DFT results

compound & symmetry & system & method & remark & result & expt. \\
\hline
Rh₄Bi₄Se₃S & R3 & uniaxial strain ∥ [112̄0]: +1.6%, transverse dimensions constant & PBEsol & - & strain energy Es 3.099 meV per atom; tension-positive uniaxial stress 3.017 GPa & - \\
Heusler Co₂FeSn & Fm3̄m & - & PET-OMat-S (machine-learned potential) & without LO-TO splitting & maximum zone-center phonon frequency (no LO-TO splitting) 222 cm⁻¹ & - \\
KNbO3 & Amm2 & - & WC & - & volume per atom 12.9 Å3/atom & volume 12.94 Å³/atom (diffraction) \\
CaZnSi & I41md & - & PBEsol & - & B0 63 GPa & - \\
Ba₂CaS₃ & Immm & - & PBEsol+SOC & - & computed bandgap 1.97 eV & - \\
HP-Bi₂O₃ & - & - & r2SCAN & - & volume per atom 16.0 Å3/atom & Bi2O3 (P-421c): volume 16.91 Å³/atom (diffraction) \\
PtAl₃ & Pmmn & - & OFR2 & - & near-Fermi-level density of states (DOS, window half-width ≈ 0.2 eV) 0.409 states/eV per atom & - \\
YGa₆AlN₈ & P4̄2m & - & r2SCAN & - & CBM effective mass 0.21 m0 & - \\
WGa2 & Cmcm & - & r2SCAN & - & ΔEf 0.05 eV/atom & - \\
SeOF₂ & P2₁/m & P = 3 GPa & HSE06+BSE & - & Eb (lowest direct exciton) 2.635 eV; excitation energy of the lowest-lying bright excitonic state 2.945 eV; n(589 nm) with excitonic effects 1.780 & - \\
BaSrZn & F4̄3m & - & PBEsol & - & near-Fermi-level density of states (DOS, window half-width ≈ 0.2 eV) 1.405 states/eV per atom; mean Fermi speed 2.978 10⁵ m/s; VRH shear modulus G 6.16 GPa; VRH Young's modulus 16.51 GPa; single-crystal elastic constant C11 34.81 GPa; single-crystal elastic constant C12 8.26 GPa & - \\
Zr₂TiZn & P4/mmm & - & HSE06 & - & B0 103 GPa & - \\
ordered In₀.₂₅Ga₀.₇₅As & Pm & - & rev-vdW-DF2 & - & computed bandgap 0.00 eV & In0.25Ga0.75As (alloy, F-43m): band gap 1.18 eV (film, strained on GaAs, optical measurement) \\
Li₂ZnF₄ & I4/mmm & - & PET-MAD-S 1.6 (machine-learned potential) & - & volume per atom 11.8 Å3/atom & - \\
La2AgIn3 & P3m1 & - & PBEsol+SOC & doubtful: it includes the strain energy of another functional's geometry & ΔEf -0.53 eV/atom & - \\
Pb₂SnZnS₄ & Pm & - & PBEsol & - & computed Eg (direct) 1.457 eV & - \\
RuHCl₆ & C2/m & P = 2 GPa & r2SCAN0 & - & net magnetization 0.00 μB per atom & - \\
CrCu₄ & C2/m & - & PBEsol & - & near-Fermi-level density of states (DOS, window half-width ≈ 0.4 eV) 0.659 states/eV per atom; highest Γ-point phonon frequency of the simulation cell 278.5 cm⁻¹ & - \\
Cs₂Sr₂PAs & P4mm & - & r2SCAN & - & ΔEf -0.96 eV/atom & - \\
Cs₂NbF₄ & I4/mmm & - & r2SCAN+D3(BJ) & - & near-Fermi-level density of states (DOS, window half-width ≈ 0.4 eV) 0.751 states/eV per atom & - \\
Sb₄Se₃ & Pnma & P = 0.5 GPa & N12-SX & - & computed bandgap 1.71 eV & - \\
AsSI & C2/m & - & HSE06+D3(BJ) & - & ΔEf -0.38 eV/atom & - \\
Ti₆Ga₂C & P4/mmm & +2% axial strain in the [001] direction & PBEsol & - & near-Fermi-level density of states (DOS, window half-width ≈ 0.2 eV) 1.018 states/eV per atom; strain energy Es 2.737 meV per atom; tension-positive uniaxial stress 2.907 GPa & - \\
Cu₄S₃O & I4̄2m & P = 7.5 GPa & PBEsol+D3 & - & near-Fermi-level density of states (DOS, window half-width ≈ 0.2 eV) 0.411 states/eV per atom & - \\
Cd2Ga2S5 & P-3m1 & - & LDA & - & ΔEf -0.74 eV/atom & - \\
Ba₂PtAl₂ & R3̄m & - & r2SCAN & - & volume per atom 33.1 Å3/atom & - \\
ZrHfGe₂Sb₂ & P4mm & - & PET-MAD-S 1.6 (machine-learned potential) & - & single-crystal elastic constant C44 80.79 GPa; ν (Hill average) 0.177; polycrystalline longitudinal sound velocity 4.675 km s⁻¹; polycrystalline shear wave velocity 2.928 km s⁻¹; elastic-constant Debye temperature TD 348.0 K & - \\
MgHg2TeSSe & P21 & - & PBEsol & - & density 6.457 g cm⁻³; mean distance to the closest neighbouring atom 2.561 Å; length of lattice vector a 7.443 Å; length of lattice vector b 7.077 Å; unit cell dimension c 7.464 Å; β (conventional cell) 119.7 ° & - \\
VCoSi & F4̄3m & - & TASK & - & computed Eg (direct) 1.568 eV & - \\
SrPtZn & P-6m2 & - & PBEsol & - & near-Fermi-level density of states (DOS, window half-width ≈ 0.2 eV) 0.383 states/eV per atom; VRH shear modulus G 24.25 GPa; VRH Young's modulus 64.80 GPa; single-crystal elastic constant C11 124.4 GPa; single-crystal elastic constant C12 84.00 GPa; single-crystal elastic constant C13 40.99 GPa & - \\
YScZn₂Ga₂ & P3̄m1 & - & PBEsol & - & volume per atom 18.2 Å3/atom & - \\
Mo₂ReSSe₅ & Cm & -0.8% (001) biaxial strain & rVV10 & - & volume per atom 20.4 Å3/atom & - \\